DFT results

[DFT-r2SCAN] strontium lanthanum nitride (SrLaN₂) (C2/m): volume = 19.9 Å³/atom
[DFT-r2SCAN] zirconium copper oxide (Zr₄CuO₂) (P6₃/mmc): volume = 15.7 Å³/atom
[DFT-HSE06] M′-neodymium tantalate: density = 8.15 g/cm³, energy above competing phases = -63 meV/atom
[DFT-r2SCAN] intermetallic LiSc₄Pt₃(314) surface (I4/mmm): work function = 3.30 eV
[a learned potential, on slabs that it relaxed and DFT didn't] intermetallic ScHfRu₂ (Fm3̄m): mean surface energy of the equilibrium shape, from slabs that a learned potential relaxed and DFT didn't = 2.77 J/m², share of the equilibrium shape on its main form of face, from slabs that a learned potential relaxed and DFT didn't = 51.7 %, flatness of the equilibrium shape, from slabs that a learned potential relaxed and DFT didn't = 1, elongation of the equilibrium shape, from slabs that a learned potential relaxed and DFT didn't = 1, sphericity of the equilibrium shape, from slabs that a learned potential relaxed and DFT didn't = 0.97
[r²SCAN+rVV10] fcc palladium, no spin: volume = 14.8 Å³/atom; vs experiment: Pd (Fm-3m): volume = 14.71 Å³/atom (diffraction)
[DFT-HSE06] lutetium indium selenide (LuIn₇Se₂₀) (Cm): calculated band gap with spin-orbit coupling = 1.45 eV
[DFT-HSE06] tetragonal silicon disulfide: calculated least direct gap = 4.15 eV
[r²SCAN, against HSE06's band edges] monoclinic hafnium oxide (P2₁/c), iron interstitial (Feᵢ): defect's donor level, below the conduction-band bottom = 1.43 eV, defect's acceptor level, above the valence-band top = 4.65 eV, defect's deepest level, from the nearer band edge = 2.45 eV
[the study of doping limits (r²SCAN+rVV10, against HSE06's band edges)] HgGa4Sb4Te (R3m): n-type doping limit below the conduction-band bottom = -0.011 eV, p-type doping limit above the valence-band top = 0.22 eV
[DFT-r2SCAN] intermetallic Ta₄Nb₃V (P4/mmm): bulk modulus = 181 GPa
[r²SCAN+rVV10] sodium tin selenide (Na₂Sn₂Se₃) (P2₁/c): density = 4.55 g/cm³, energy above competing phases = 59 meV/atom, cohesive energy = 3.24 eV/atom